| compound | symmetry | functional | volume [Å3/atom] | measured |
|---|---|---|---|---|
| GeLa$_2$Si$_2$ | Cmcm | DFT-r2SCAN | 23.8 | - |
| Sc4GeTe3 | Pm-3m | r2SCAN+rVV10 | 24.0 | - |
| La2Pt3P | Fmmm | DFT-r2SCAN | 22.1 | - |
| LiS$_2$Si | P2/c | r2SCAN+rVV10 | 21.2 | - |
| ordered Mg$_{0.6}$Hg$_{0.4}$Se | C2 | r2SCANh | 27.3 | - |
| Cl$_6$PdS$_2$ | P-1 | rev-vdW-DF2 | 25.2 | - |
| AsS$_3$Sc$_4$ | I4/mmm | DFT-r2SCAN | 18.4 | - |
| cotunnite-type O$_2$Ti | Pnma | DFT-r2SCAN | 8.5 | O2Ti (P42/mnm): volume = 10.41 Å³/atom (diffraction) |
| Ag$_3$SnTe$_3$ | R-3 | r2SCAN+rVV10 | 30.6 | - |
| defect chalcopyrite Al$_2$HgS$_4$ | - | DFT-r2SCAN | 22.8 | volume = 22.07 Å³/atom (diffraction) |
| YRh3P | I4mm | DFT-r2SCAN | 16.3 | - |
| Ge$_3$Pd$_2$Pr$_3$ | Cmcm | DFT-r2SCAN | 23.3 | - |